DFT results

1. Mg2CaSn2S5 (I4/mmm): GGA-PBE mass density 3.648 g/cc, mean nearest-neighbor separation 2.657 angstrom, a 3.994 angstrom, cell length c 27.76 angstrom, mean Ca-site bond distance (CN = 6) 2.885 angstrom
2. CsW2N6 (Fd-3m): GGA-PBE mass density 6.284 g/cc, mean nearest-neighbor separation 2.145 angstrom, a 10.73 angstrom, mean N-site bond distance (CN = 2) 1.983 angstrom
3. TiO2 (P3221): GGA-PBEsol mass density 2.244 g/cc, mean nearest-neighbor separation 1.808 angstrom, a 5.713 angstrom, cell length c 6.274 angstrom, shortest Ti nearest-neighbor distance 1.808 angstrom; vs experiment: TiO2 (phase not stated): density = 4.2 g/cm³ (300 K)
4. Ba2BiTaO6 (I4/m): LDA mass density 8.371 g/cc, mean nearest-neighbor separation 2.156 angstrom, a 5.928 angstrom, cell length c 8.585 angstrom
5. ZrMoCN (R3m): r²SCAN mass density 7.806 g/cc, mean nearest-neighbor separation 2.213 angstrom, a 3.183 angstrom, cell length c 15.51 angstrom, mean Zr-site bond distance (CN = 6) 2.272 angstrom
6. germanium(IV) nitride (I-43d): GGA-PBE mass density 5.602 g/cc, mean nearest-neighbor separation 1.864 angstrom, a 6.874 angstrom, mean Ge-site bond distance (CN = 4) 1.864 angstrom; vs experiment: Ge3N4 (rhombohedral, R-3): density = 5.25 g/cm³ (pycnometry)
7. InAlN2 (P3m1): GGA-PBE mass density 5.315 g/cc, mean nearest-neighbor separation 1.987 angstrom, a 3.344 angstrom, cell length c 10.96 angstrom, mean In-site bond distance (CN = 4) 2.132 angstrom
8. LiAu2 (P-3m1): GGA-PBE mass density 13.23 g/cc, mean nearest-neighbor separation 2.712 angstrom, a 2.905 angstrom, cell length c 6.884 angstrom, mean Au-site bond distance (CN = 12) 2.908 angstrom
9. Re3N2S3 (P-62m): GGA-PBEsol mass density 11.38 g/cc, mean nearest-neighbor separation 2.238 angstrom, a 6.565 angstrom, cell length c 2.669 angstrom, mean N-site bond distance (CN = 14) 2.632 angstrom
10. ordered ZnBr1.5I0.5 (P-6m2): LDA mass density 4.829 g/cc, mean nearest-neighbor separation 2.529 angstrom, a 4.382 angstrom, cell length c 10.29 angstrom, mean Zn-site bond distance (CN = 5) 2.547 angstrom
11. BaAl2SnO6 (R32): GGA-PBEsol mass density 6.095 g/cc, mean nearest-neighbor separation 1.999 angstrom, a 5.349 angstrom, cell length c 13.39 angstrom, mean Sn-site bond distance (CN = 3) 2.055 angstrom
12. ordered AlAs0.5P0.5 (F-43m): GGA-PBEsol mass density 3.064 g/cc, mean nearest-neighbor separation 2.397 angstrom, a 11.15 angstrom, mean P-site bond distance (CN = 4) 2.390 angstrom
13. WVSe2Te2 (P3m1): rev-vdW-DF2 mass density 7.867 g/cc, mean nearest-neighbor separation 2.587 angstrom, a 3.432 angstrom, cell length c 13.41 angstrom, mean V-site bond distance (CN = 6) 2.594 angstrom
14. W4GeC3 (P-43m): GGA-PBEsol mass density 11.66 g/cc, mean nearest-neighbor separation 2.101 angstrom, a 4.935 angstrom, mean W-site bond distance (CN = 4) 2.170 angstrom
15. Ti3WSi4 (Pm): r²SCAN mass density 6.309 g/cc, mean nearest-neighbor separation 2.462 angstrom, a 4.942 angstrom, length of lattice vector b 3.664 angstrom, cell length c 6.392 angstrom, angle β between the conventional lattice vectors a and c 90.64 deg
16. paraelectric hexagonal YGaO3: r²SCAN mass density 5.532 g/cc, mean nearest-neighbor separation 1.991 angstrom, a 3.519 angstrom, cell length c 11.56 angstrom, shortest Ga nearest-neighbor distance 1.886 angstrom
17. AlC2N (P2221): GGA-PBEsol mass density 3.347 g/cc, mean nearest-neighbor separation 1.673 angstrom, a 3.820 angstrom, length of lattice vector b 4.336 angstrom, cell length c 3.894 angstrom, mean Al-site bond distance (CN = 4) 1.892 angstrom
18. ordered LiBr0.5Cl0.5 (Fd-3m): r²SCAN mass density 2.913 g/cc, mean nearest-neighbor separation 2.620 angstrom, a 10.56 angstrom
19. zinc tin nitride (P3m1): GGA-PBEsol mass density 6.510 g/cc, mean nearest-neighbor separation 2.039 angstrom, a 3.381 angstrom, cell length c 5.463 angstrom, average distance from the Sn site to the atoms in its nearest-neighbour shell 2.022 angstrom
20. BiInGa2O6 (R3): GGA-PBEsol mass density 8.056 g/cc, mean nearest-neighbor separation 2.008 angstrom, a 5.391 angstrom, cell length c 13.74 angstrom, mean Bi-site bond distance (CN = 6) 2.369 angstrom
21. Cd3S2Se (I4/mmm): GGA-PBEsol mass density 6.489 g/cc, mean nearest-neighbor separation 2.680 angstrom, a 3.872 angstrom, cell length c 16.40 angstrom, mean Cd-site bond distance (CN = 6) 2.737 angstrom
22. PbMgSe2 (P3m1): rev-vdW-DF2 mass density 5.920 g/cc, mean nearest-neighbor separation 2.719 angstrom, a 4.113 angstrom, cell length c 14.91 angstrom, average distance from the Mg site to the atoms in its nearest-neighbour shell 2.735 angstrom
23. InB2N3 (Fmm2): rev-vdW-DF2 mass density 4.027 g/cc, mean nearest-neighbor separation 1.534 angstrom, a 2.724 angstrom, length of lattice vector b 6.986 angstrom, cell length c 15.47 angstrom, mean In-site bond distance (CN = 3) 2.012 angstrom
24. PbFCl-type BaFCl: r²SCAN mass density 4.551 g/cc, mean nearest-neighbor separation 2.839 angstrom, a 4.400 angstrom, mean Ba-site bond distance (CN = 4) 2.649 angstrom; vs experiment: density = 4.51 g/cm³ (tetragonal, 291 K), a = 4.391 Å (PbFCl type)
25. caesium lead iodide (Pnma): LDA mass density 5.812 g/cc, mean nearest-neighbor separation 3.253 angstrom, a 10.17 angstrom, length of lattice vector b 4.691 angstrom, cell length c 17.26 angstrom, average distance from the I site to the atoms in its nearest-neighbour shell 3.192 angstrom; vs experiment: a = 8.864, b = 12.484, c = 8.578 Å (295 K, diffraction, on the paper's own axes)
26. ordered GaSb0.75As0.25 (Cm): GGA-PBE mass density 5.249 g/cc, mean nearest-neighbor separation 2.598 angstrom, a 16.01 angstrom, length of lattice vector b 4.311 angstrom, cell length c 7.445 angstrom, angle β between the conventional lattice vectors a and c 117.7 deg
27. TaHf2C2Si (P3m1): GGA-PBEsol mass density 11.99 g/cc, mean nearest-neighbor separation 2.311 angstrom, a 3.218 angstrom, cell length c 18.23 angstrom, average distance from the Hf site to the atoms in its nearest-neighbour shell 2.257 angstrom
28. HfSnS2Se2 (P3m1): rev-vdW-DF2 mass density 5.960 g/cc, mean nearest-neighbor separation 2.634 angstrom, a 3.711 angstrom, cell length c 12.13 angstrom, mean Hf-site bond distance (CN = 6) 2.668 angstrom
29. PbHCl (P63/mmc): GGA-PBEsol mass density 7.103 g/cc, mean nearest-neighbor separation 2.551 angstrom, a 3.935 angstrom, cell length c 8.497 angstrom, mean Pb-site bond distance (CN = 3) 2.272 angstrom
30. YPtMg (P-62m): r²SCAN mass density 8.046 g/cc, mean nearest-neighbor separation 2.839 angstrom, a 7.330 angstrom, cell length c 4.102 angstrom, mean Mg-site bond distance (CN = 4) 2.775 angstrom; vs experiment: a = 7.306, c = 4.076 Å (Guinier powder X-ray diffraction)
31. galena (PbS) (Fm-3m), -1.2% uniaxial strain along [001]: GGA-PBEsol mass density 7.800 g/cc, mean nearest-neighbor separation 2.916 angstrom, shortest Pb–neighbor distance in the first coordination shell 2.916 angstrom, largest Pb–ligand distance in the first coordination shell 2.955 angstrom, average Poisson strain 0.114 %; vs experiment: unstrained PbS (Fm-3m): density = 7.5 g/cm³ (300 K)
32. Zn2TiSiO6 (P4/mmm): GGA-PBE mass density 4.973 g/cc, mean nearest-neighbor separation 1.955 angstrom, a 5.175 angstrom, cell length c 3.775 angstrom, mean Zn-site bond distance (CN = 12) 2.616 angstrom